Calculated properties

Task: estimate the DFT (r2SCAN) result for InAu3Se2 (Pmmm) (remark: doubtful: it includes the strain energy of another functional's geometry).
Answer: enthalpy of formation 0.3 eV/atom

Task: estimate the DFT-PBE result for Al4Sb3As (P-43m).
Answer: enthalpy of formation -0.2 eV/atom

Q: What does DFT-PBE give for orthorhombic MnPbO4 (manganese lead oxide) (Cmmm, #65)?
A: The enthalpy of formation is -1.2 eV/atom.

Task: estimate the PET-OMAD-S (machine-learned potential) result for cubic Pt3In7 intermetallic (Im-3m, #229).
Answer: enthalpy of formation -0.4 eV/atom

Q: What does DFT (LDA) give for monoclinic ordered MgS0.5Se0.5 (Cm, #8)?
A: The enthalpy of formation is -1.3 eV/atom.

Q: What does DFT-PBEsol give for trigonal ZrSSe (P3m1, #156) (remark: doubtful: it includes the strain energy of another functional's geometry)?
A: The enthalpy of formation is -1.5 eV/atom.

Q: What does SCAN give for rhombohedral LaPd2Si (lanthanum palladium silicide) (R-3m, #166) (remark: doubtful: it includes the strain energy of another functional's geometry)?
A: The enthalpy of formation is -0.9 eV/atom.

Q: What does DFT-PBEsol give for RuSi (F-43m)?
A: The enthalpy of formation is 0.4 eV/atom.
In experiments on RuSi (phase not stated), the formation enthalpy is -84.5 kJ/mol (298 K).

Q: What does SCAN give for orthorhombic ordered PbS0.25Se0.25Te0.5 (Pmm2, #25) (remark: doubtful: it includes the strain energy of another functional's geometry)?
A: The enthalpy of formation is -0.5 eV/atom.

Q: What does PBE+U give for VAlO3 (R-3)?
A: The enthalpy of formation is -3.0 eV/atom.

Task: estimate the DFT (r2SCAN) result for orthorhombic HfSi2O6 (C222, #21) (remark: doubtful: it includes the strain energy of another functional's geometry).
Answer: enthalpy of formation -3.2 eV/atom

Task: estimate the DFT-PBE result for tetragonal PbTiO3 (P4mm) (remark: doubtful: it relaxed to a cell whose proportions differ from the given one's by over 8%).
Answer: enthalpy of formation -2.3 eV/atom
Experiment gives it a formation enthalpy of -1194 kJ/mol (298 K, Kubaschewski's thermochemical tables).

Task: estimate the DFT-PBEsol result for monoclinic ScY2AlO6 (scandium yttrium aluminum oxide) (Cm, #8) (remark: doubtful: it includes the strain energy of another functional's geometry).
Answer: enthalpy of formation -3.3 eV/atom

Q: What does DFT (r2SCAN) give for Cs2PbGeCl6 (Fm-3m)?
A: The enthalpy of formation is -1.6 eV/atom.

Q: What does DFT (r2SCAN) give for Ni2TeO (P4/mmm) (remark: not the ground state; doubtful: it includes the strain energy of another functional's geometry)?
A: The enthalpy of formation is 0.1 eV/atom.

Task: estimate the DFT (r2SCAN) result for Na2Sb2O3S3 (R3).
Answer: enthalpy of formation -0.9 eV/atom

Q: What does PET-OMat-S (machine-learned potential) give for cubic ordered Mg1.5Zn1.5P2 (P-43m, #215)?
A: The enthalpy of formation is -0.3 eV/atom.

Task: estimate the PET-OMat-S (machine-learned potential) result for Cr2CGe MAX phase (P63/mmc, #194).
Answer: enthalpy of formation -0.1 eV/atom

Q: What does DFT (LDA) give for GaAlBAs3 (P63mc) (remark: doubtful: it includes the strain energy of another functional's geometry)?
A: The enthalpy of formation is 0.2 eV/atom.

Task: estimate the SCAN result for cubic ZnMn2Te4 (zinc manganese telluride) (Fd-3m, #227) (remark: doubtful: it includes the strain energy of another functional's geometry).
Answer: enthalpy of formation -0.4 eV/atom

Task: estimate the DFT (r2SCAN) result for orthorhombic CuBiF4 (copper bismuth fluoride) (Cmmm, #65).
Answer: enthalpy of formation -1.9 eV/atom

Task: estimate the DFT-PBE result for Li2PtIn (F-43m).
Answer: enthalpy of formation -0.6 eV/atom

Q: What does PET-OMat-S (machine-learned potential) give for rhombohedral ordered Zr1.5Ti1.5Hg (R32, #155)?
A: The enthalpy of formation is -0.1 eV/atom.

Task: estimate the PET-OMAD-S (machine-learned potential) result for tetragonal ordered Ag3Zn0.5Mg0.5 (P4/mmm, #123).
Answer: enthalpy of formation -0.1 eV/atom